First-principles data

[DFT-PBEsol] La3ScS4 in Pm-3m: K0 = 91 GPa
[SevenNet-l3i5 (machine-learned potential)] ilmenite nickel(II) titanate, -1.5% uniaxial strain along [0001] (remark: not the ground state): frequency of the lowest Γ-point optical mode (negative values denote imaginary frequencies) = 170.2 cm-1
[DFT-r2SCAN] scheelite-type hafnium silicate in I4_1/a: calculated bandgap energy = 5.46 eV [experiment: HfSiO4 (amorphous): band gap 6.0 eV]
[DFT-r2SCAN] ordered Ga0.8Al0.2P in I-4: mass density = 3.765 g/cc, avg. NN distance rNN = 2.362 Å, lattice parameter a = 8.629 Å, c-axis length = 5.458 Å, mean P-site bond distance (CN = 4) = 2.363 Å
[MS1] HfIr2Sc in P4/mmm: ΔHf = -0.97 eV per atom
[DFT-PBEsol] C2Ge3PbSi4 in Imm2: ΔHf = 0.27 eV per atom
[B3LYP] GePb2SSe2 in I4mm: calculated direct gap Eg,dir = 1.831 eV
[PET-OMAD-S (machine-learned potential)] PtTa2W in P4/mmm, on the lattice of WMo2Pt: K0 = 380 GPa
[revTPSS] B2LaN2Pt2Y in P4mm: ΔHf = -1.15 eV per atom
[DFT-PBEsol] CsRb2At3 in P-3m1: volume per atom = 54.3 Å3/atom
[DFT-r2SCAN] Ti2Nb3CN4 in P-6m2: density of states within about 0.2 eV of the Fermi energy = 0.465 states/eV per atom, G_Hill = 117.6 GPa, E_VRH = 311.2 GPa, second-order elastic constant C11 = 550.0 GPa, second-order elastic constant C12 = 174.9 GPa, second-order elastic constant C13 = 108.5 GPa
[DFT (LDA)] MgCu2GeTe4 in I-42m: volume per atom = 27.2 Å3/atom
[DFT-PBEsol] ordered Sr0.5Ca0.5CuAs in P-3m1: frequency of the lowest Γ-point optical mode (negative values denote imaginary frequencies) = 82.09 cm-1
[AM05] Ba2FO3Sc in P4/nmm (remark: doubtful: it includes the strain energy of another functional's geometry): ΔHf = -3.43 eV per atom
[WC] AgCuRhTa in F-43m: density of states within about 0.2 eV of the Fermi energy = 0.959 states/eV per atom, average vF = 2.654 10⁵ m/s
[HISS] La3Na3S3SeTe2 in Cm: K0 = 35 GPa
[DFT-PBEsol] AgPtSr6 in Amm2: K0 = 20 GPa
[TPSS] K2MoF5 in P4/mmm (remark: not the ground state): net magnetic moment μ = 0.38 μB/atom
[DFT-HSE06] Mo2GeSi3 in P4mm (remark: without LO-TO splitting): highest optical phonon frequency at Γ = 448 cm-1
[DFT-r2SCAN] Cd3SnTe4 in I-42m: static εr = 13.3
[DFT-r2SCAN] CaTa2O6 in C2/m: volume per atom = 13.8 Å3/atom [experiment: CaTa2O6 (Pnma): volume 12.41 Å³/atom (diffraction)]
[DFT (LDA)] Ag3TiF7 in Cm: ΔHf = -2.41 eV per atom
[DFT-PBEsol] Cl6CsIrRb2 in I4/m: calculated direct gap Eg,dir = 2.145 eV
[vdW-DF-C09] Li2S4SnZn in I-42m: ΔHf = -1.02 eV per atom
[DFT-r2SCAN] H6NaRuY in F-43m, -2.4% biaxial strain in the (111) plane, other dimensions held: calculated bandgap energy = 2.99 eV
[DFT-PBEsol] AlSnZr2 in I4/mmm (remark: without LO-TO splitting): highest optical phonon frequency at Γ = 262 cm-1
[DFT-PBEsol] O8SbVY2 in I-4m2: hole effective mass mh* harmonically averaged over directions = 4.266 m_e, G_Hill = 48.54 GPa, E_VRH = 129.9 GPa, second-order elastic constant C11 = 227.3 GPa, second-order elastic constant C12 = 58.73 GPa
[HSE06+D3] FScSe in C2/m: lattice parameter a = 9.401 Å, b lattice parameter = 3.738 Å, c-axis length = 6.385 Å, mass density = 4.428 g/cc, avg. NN distance rNN = 2.335 Å, conventional-cell β = 107.1 degrees
[PBEsol on HSE06 bands + spin-orbit coupling] ordered Sc0.25Al0.75N in P3m1: 300 K electron mobility averaged over x, y and z = 42.89 cm² V⁻¹ s⁻¹, electron mobility in the ab plane at 300 K = 64.23 cm² V⁻¹ s⁻¹, c-axis electron mobility at 300 K = 0.203 cm² V⁻¹ s⁻¹, 300 K hole mobility μp, avg. over crystal directions = 45.52 cm² V⁻¹ s⁻¹, basal-plane μp at 300 K = 45.88 cm² V⁻¹ s⁻¹, μh,c (300 K) = 44.82 cm² V⁻¹ s⁻¹
[DFT-HSE06] potassium hexafluoroniobate in Fm-3m (remark: without LO-TO splitting): highest optical phonon frequency at Γ = 692 cm-1
[DFT-HSE06] AlCuGaHf in Pmmm: ΔHf = -0.41 eV per atom
[HISS] titanium carbide in P-6m2 (remark: without LO-TO splitting): highest optical phonon frequency at Γ = 396 cm-1